Calculated properties

formula & space group & case & functional & remark & result & measured \\
\hline
BiInS₂ & No. 187 & at a pressure of 1.5 GPa & PBE & doubtful & near-Fermi-level density of states (DOS, window half-width ≈ 0.2 eV) 0.210 states/eV per atom & - \\
Co₃FeS₈ & No. 148 & - & PBE & - & total magnetic moment per atom 0.25 μ_B/atom & - \\
cubic barium chloride & - & - & r²SCAN+D3(BJ) & - & energy relative to the P6̄2m phase 6.11 meV/atom & - \\
In₂PAs & No. 115 & uniaxial strain ∥ [100]: +2% & PBE & - & V/N 28.1 Å³ per atom & - \\
CdPbO₂ & No. 99 & - & LDA & doubtful & CBM effective mass 0.68 m_e & - \\
Mg3Ti2O7 & Cmc21 & +2.4% biaxial strain in the (001) plane & PBEsol & - & maximum distance from Ti to its first-shell neighbors 2.053 Å; strain component in the direction normal to (001) -1.680 % & - \\
GeSiC₂ & No. 187 & at a pressure of 8 GPa & PBE+D2 & - & calculated minimum direct band gap 1.375 eV & - \\
LaFeO3 & Pm-3m & at 3 GPa & SCAN & - & near-Fermi-level density of states (DOS, window half-width ≈ 0.2 eV) 0.326 states/eV per atom; spin polarization near the Fermi level -44.73 %; largest atomic spin magnetic moment 3.268 μB & LaFeO3 (Pnma) at ambient pressure: ordered moment = 4.6 μB (for Fe) \\
PbHgTe2 & P3m1 & - & PBE+D3 & without LO-TO splitting & top zone-centre optical mode 137 cm^-1 & - \\
RhAl₂ & No. 123 & [100]–[001] shear strain: +2.25% & PBE & - & near-Fermi-level density of states (DOS, window half-width ≈ 0.2 eV) 0.422 states/eV per atom; average electron speed at the Fermi level 7.172 10⁵ m/s; strain energy 1.400 meV/atom; τ 1.239 GPa & - \\
germanium monoselenide (GeSe) & No. 62 & constrained to the GeS lattice & rVV10 & - & calculated band-gap energy 0.39 eV & unstrained GeSe (Pnma): band gap = 1.13 eV (single crystal, room-temperature absorption) \\
Li4SnSiP4 & Amm2 & at 12 GPa & PBE & - & V/N 15.4 Å³ per atom & - \\
ZnGeO₂ & No. 62 & - & LDA & doubtful: it includes the strain energy of another functional's geometry & formation enthalpy -1.23 eV/atom & - \\
PtSeTe & No. 156 & - & LDA & - & near-Fermi-level density of states (DOS, window half-width ≈ 0.2 eV) 0.343 states/eV per atom; average electron speed at the Fermi level 5.482 10⁵ m/s & - \\
BaSrTi2O6 & Fm-3m & - & PBEsol & - & formation enthalpy -3.20 eV/atom & - \\
Ni₂Pd₂GeSi₃ & No. 6 & - & PET-OMat-S (machine-learned potential) & - & V/N 14.0 Å³ per atom & - \\
GaScN₂ & No. 156 & constrained to the InGaN₂ lattice & GW (G0W0 from PBE) & - & calculated band-gap energy 2.57 eV & - \\
alpha-boron & - & uniaxial strain ∥ [11̄00]: -0.75% & HSE06@PBE & - & calculated band-gap energy 2.01 eV & unstrained B (phase not stated): band gap = 1.55 eV (298 K) \\
ZnLi₂OSe & No. 123 & uniaxial strain ∥ [100]: +1.2% & PBE+U & - & V/N 13.0 Å³ per atom & - \\
W₂GeSiO₈ & No. 44 & - & r2SCAN & - & mass density 8.336 g/cm^3; average distance from each atom to its closest neighbor 1.838 Å; length of lattice vector a 6.197 Å; cell length b 6.225 Å; unit-cell parameter c 6.160 Å; average distance from the W site to its 6 nearest neighbors 2.028 Å & - \\
MoTaC₂ & No. 164 & - & PET-OMAD-S (machine-learned potential) & - & formation enthalpy -0.20 eV/atom & - \\
Bi2Se2Te & - & sheet & HSE06@PBE & - & valence band maximum below the vacuum level 6.27 eV & - \\
Ga₄Mn & No. 229 & +1.2% (001) biaxial strain & PBEsol & doubtful & near-Fermi-level density of states (DOS, window half-width ≈ 0.4 eV) 0.372 states/eV per atom; strain energy 2.977 meV/atom & - \\
Cd₄S₃Se & No. 12 & - & PBEsol+D3(BJ) & - & near-Fermi-level density of states (DOS, window half-width ≈ 0.2 eV) 0.083 states/eV per atom & - \\
Co₉Mg₅P₇ & No. 174 & uniaxial strain ∥ [0001]: -2% & PBE & doubtful: the cell isn't fully relaxed & near-Fermi-level density of states (DOS, window half-width ≈ 0.4 eV) 0.673 states/eV per atom; strain energy 2.596 meV/atom; σ_uniaxial (tensile > 0) -3.055 GPa & - \\
Mn₂Cd₄Se₃Te₃ & No. 6 & -1.2% (001) biaxial strain & PET-OMat-S+D3(BJ) (machine-learned potential) & - & V/N 29.7 Å³ per atom & - \\
AlIn₂N₂P & No. 6 & - & PBE & doubtful: it includes the strain energy of another functional's geometry & formation enthalpy -0.13 eV/atom & - \\
Zr₇VN₈ & No. 164 & constrained to the VMo₇N₈ lattice & PBEsol & - & average distance from each atom to its closest neighbor 2.107 Å; average distance from the Zr site to its 6 nearest neighbors 2.162 Å & - \\
Mo₂V₂O₁₁ & No. 166 & - & r²SCAN+D3(BJ)-ATM & doubtful: it includes the strain energy of another functional's geometry & formation enthalpy -2.15 eV/atom & - \\
NbCu₃Se₃S & No. 160 & +1% (112̄0) biaxial strain & GLLB-SC & - & calculated minimum direct band gap 2.857 eV & - \\
TiTa₅C₃Si₃ & No. 8 & - & PET-OMAD-S (machine-learned potential) & - & formation enthalpy -0.47 eV/atom & - \\
Co₂SrP₂O₈ & No. 2 & - & PBE+U & - & length of lattice vector a 5.079 Å; cell length b 8.729 Å; unit-cell parameter c 9.403 Å & a = 5.021, b = 8.659 Å (295 K, powder X-ray diffraction, on the paper's own axes) \\